Q: What does PBEsol give for PbCdS2 in Pmn21, No. 31?
A: The cell volume per atom is 23.6 Å^3/atom.

Q: What does PBEsol give for InAlPSb in R3m?
A: The cell volume per atom is 27.0 Å^3/atom.

Task: estimate the r²SCAN result for Si4Ge2CSn in P3m1, No. 156.
Answer: cell volume per atom 19.9 Å^3/atom

Q: What does PBEsol give for La2S2Te in Fmmm, No. 69?
A: The cell volume per atom is 29.0 Å^3/atom.

Q: What does r²SCAN give for NiCu4Al5 in Cm, No. 8?
A: The cell volume per atom is 13.4 Å^3/atom.

Q: What does PBE+D3(BJ) give for Hf3TaSSe7 in Cm, No. 8?
A: The cell volume per atom is 22.9 Å^3/atom.

Q: What does GFN1-xTB (tight binding) give for Al2PAs in P3m1, No. 156?
A: The cell volume per atom is 21.4 Å^3/atom.

Q: What does PBEsol give for ScVAl2 in Pmmm, No. 47?
A: The cell volume per atom is 16.1 Å^3/atom.

Q: What does PBEsol give for beta-brass (CuZn) in Pm-3m, No. 221?
A: The cell volume per atom is 12.4 Å^3/atom.
Experiment gives CuZn (Pm-3m) a volume of 12.77 Å³/atom (diffraction).

Q: What does PBEsol give for TiRu2Al in P4/mmm?
A: The cell volume per atom is 13.7 Å^3/atom.

Q: What does MACE-MPA-0 (machine-learned potential) give for NdAu2Si2 in I4/mmm (remark: not the ground state)?
A: The cell volume per atom is 19.5 Å^3/atom.
As measured, it has a volume of 18.63 Å³/atom (diffraction).

Q: What does PET-OMat-S+D3(BJ) (machine-learned potential) give for In2ScAlN4 in P2/m, No. 10?
A: The cell volume per atom is 11.3 Å^3/atom.

Task: estimate the PBE result for Zr3TiO8 in I-42m, No. 121.
Answer: cell volume per atom 11.4 Å^3/atom

Q: What does r²SCAN give for YAlO3 in R-3c, No. 167?
A: The cell volume per atom is 10.1 Å^3/atom.
When YAlO3 (P63/mmc) is measured, the volume is 12.34 Å³/atom (diffraction).

Task: estimate the PET-OMat-S (machine-learned potential) result for Zr2SnGeSi2N8 in Pm.
Answer: cell volume per atom 14.1 Å^3/atom

Q: What does MACE-MPA-0+D3(BJ) (machine-learned potential) give for SnSi4C5 in Cm, No. 8?
A: The cell volume per atom is 11.4 Å^3/atom.

Task: estimate the PET-MAD-S 1.6 (machine-learned potential) result for ZrMo2N3 in Cmc21, No. 36.
Answer: cell volume per atom 10.9 Å^3/atom

Q: What does r2SCAN+D3(BJ) give for ZnIn2S4 in P63mc, No. 186?
A: The cell volume per atom is 22.7 Å^3/atom.
Measurements on it find a volume of 22.63 Å³/atom (diffraction).

Q: What does r²SCAN give for PbGeSi6C6Sn2 in Pm?
A: The cell volume per atom is 14.9 Å^3/atom.

Task: estimate the PBE+D3(BJ) result for 1T-SnSe2 in P-3m1.
Answer: cell volume per atom 25.6 Å^3/atom
In experiments on it, the volume is 25.74 Å³/atom (diffraction).

Task: estimate the r²SCAN result for A15 Ta3Au.
Answer: cell volume per atom 17.7 Å^3/atom
In the lab, it shows a volume of 17.78 Å³/atom (diffraction).

Task: estimate the PBEsol result for Ba2SrTi3O9 in P3m1.
Answer: cell volume per atom 12.5 Å^3/atom

Q: What does PBEsol give for SnO2 in P3121, No. 152?
A: The cell volume per atom is 16.6 Å^3/atom.
In experiments on SnO2 (P42/mnm), the volume is 11.92 Å³/atom (diffraction).

Q: What does PBEsol give for Cr3B4 in Immm?
A: The cell volume per atom is 7.8 Å^3/atom.
In the lab, Cr3B4 (Immm) shows a volume of 8.20 Å³/atom (diffraction).